DFT results

Crystal	Space group	Case	Functional	Remark	Result	lab value
La₂Pt₄InPb₃	No. 115	-	TASK	-	average DOS within approximately ±0.2 eV of the Fermi level 0.457 states/eV per atom	-
MgPd₅Al₄	No. 123	-	PET-OMAD-S (machine-learned potential)	-	volume 14.4 A^3/atom	-
C₇H₅P	No. 7	at 1 GPa	HISS	-	calculated electronic band gap 3.66 eV	-
Ba3NbFe2S9	P-3m1	at 2 GPa	OFR2	-	calculated electronic band gap 0.00 eV	-
C₂₂H₃₂Se₄	No. 2	on the lattice of C22H32S4	SCAN+rVV10	doubtful	electron effective mass 3.71 m0	-
ScHSSe	No. 36	+1% biaxial strain in the (010) plane	r2SCAN+rVV10	-	directionally averaged hole effective mass (harmonic mean) 0.526 m0; ΔE vs. the undeformed cell 1.448 meV/atom; avg. in-plane stress (+ = tension) 1.084 GPa	-
UPt₂In	No. 139	+3% biaxial strain in the (001) plane	HISS	-	net magnetization 0.00 μB/atom	-
Ni₄AgSe₈	No. 216	+2.4% uniaxial strain along [111]	HISS	-	average DOS within approximately ±0.4 eV of the Fermi level 0.386 states/eV per atom; ΔE vs. the undeformed cell 2.807 meV/atom; axial stress under uniaxial loading (tensile positive) 1.932 GPa	-
PtPdGe₂	No. 31	-0.75% biaxial strain in the (001) plane	HSE06 hybrid DFT	-	calculated electronic band gap 0.00 eV	-
V₃Ru₄Zn	No. 166	-	N12	-	average DOS within approximately ±0.2 eV of the Fermi level 0.754 states/eV per atom	-
Sr2Au6In	Fm-3m	-	GGA-PBEsol	-	heat of formation -0.49 eV/atom	-
GaMnIr₂	No. 123	spins up-up-down	GGA-PBEsol	-	average DOS within approximately ±0.4 eV of the Fermi level 0.501 states/eV per atom; spin polarization near the Fermi level 22.18 %; largest local magnetic moment (spin contribution) 3.406 μB; energy relative to the ferromagnetically initialized state 23.97 meV per Mn atom	-
MnPd₅	No. 38	-	GGA-PBEsol	-	first-shell Pd bond distance (max.) 2.744 Å	-
BaTi₂AlO₆	No. 8	-1% uniaxial strain along [001]	GGA-PBEsol	-	volume 11.0 A^3/atom	-
Cu₃SbS₄	No. 215	-	r2SCAN meta-GGA	-	average DOS within approximately ±0.2 eV of the Fermi level 0.221 states/eV per atom	-
K₂NiH₄	No. 139	+1.5% shear strain between [001] and [100]	r2SCAN meta-GGA	-	ΔE vs. the undeformed cell 0.114 meV/atom; σ_shear 0.129 GPa	-
Fe₂Pd₂Ni₅	No. 12	-1.5% biaxial strain in the (010) plane	PBEsol+DMFT	-	max. long-lived d moment (PM state) 2.599 μB; largest instantaneous d-shell magnetic moment 2.802 μB	-
RbCdCO₃H	No. 187	-	HSE06@PBE	-	calculated lowest direct band-gap energy E_dir 2.663 eV	-
Ta₃NbFe₄Co₄Ga₄	No. 215	at 6 GPa	GGA-PBEsol	-	length of lattice vector a 5.813 Å; volumetric mass density 11.61 g/cc; average nearest-neighbor distance ⟨d_NN⟩ 2.515 Å; shortest Ta–X distance (X in the first shell) 2.516 Å; first-shell Ta bond distance (max.) 2.518 Å; relative volume change -2.405 %	-
SnZnTe₂	No. 156	-	PET-MAD-S 1.6+D3(BJ) (machine-learned potential)	-	elastic tensor component C44 8.37 GPa; Poisson's ratio (Voigt–Reuss–Hill average) 0.268	-
MgPb₄S₃Se₂	No. 139	-	GGA-PBEsol	-	calculated lowest direct band-gap energy E_dir 0.754 eV	-
Ta₃TiC₂Ge₂	No. 156	-	r2SCAN+SOC	-	volume 13.9 A^3/atom	-
β-Cr2N	P-31m	at 12 GPa	r2SCAN meta-GGA	-	volume 9.2 A^3/atom	Cr2N (P-31m) at ambient pressure: volume 9.97 Å³/atom (diffraction)
Mn₂Ga₅	No. 127	-4.5% biaxial strain in the (001) plane	PET-OMat-S (machine-learned potential)	-	ΔE vs. the undeformed cell 55.60 meV/atom; avg. in-plane stress (+ = tension) -14.51 GPa	-
Pd₇Al	No. 225	-	OFR2	-	calculated electronic band gap 0.00 eV	-
YSi2	P6/mmm	-	AM05	-	average DOS within approximately ±0.2 eV of the Fermi level 0.579 states/eV per atom; mean Fermi velocity ⟨v_F⟩ 7.013 10⁵ m/s	-
CaIn	No. 221	-	DFT-LDA	-	elastic tensor component C44 43.84 GPa; Poisson's ratio (Voigt–Reuss–Hill average) 0.272	-
Tl₂CuCl₂Br₂	No. 139	+2% biaxial strain in the (110) plane	PBEsol+DMFT	-	max. long-lived d moment (PM state) 0.017 μB; largest instantaneous d-shell magnetic moment 0.200 μB; mass enhancement factor 1.000	-
SrCaNI	R-3m	-	HSE06 hybrid DFT	-	length of lattice vector a 3.899 Å; cell length c 45.29 Å; volumetric mass density 4.488 g/cc; average nearest-neighbor distance ⟨d_NN⟩ 2.769 Å; shortest interatomic distance involving Ca 2.542 Å	-
Pd₂NiSn	No. 123	-	WC	-	average DOS within approximately ±0.2 eV of the Fermi level 0.458 states/eV per atom; mean Fermi velocity ⟨v_F⟩ 1.749 10⁵ m/s	-
C₁₄H₂₄Pb₂	No. 12	-	HSE06+D3	-	volume 11.1 A^3/atom	-
Ag3P11	Cm	-	PBE0	-	calculated lowest direct band-gap energy E_dir 2.575 eV	-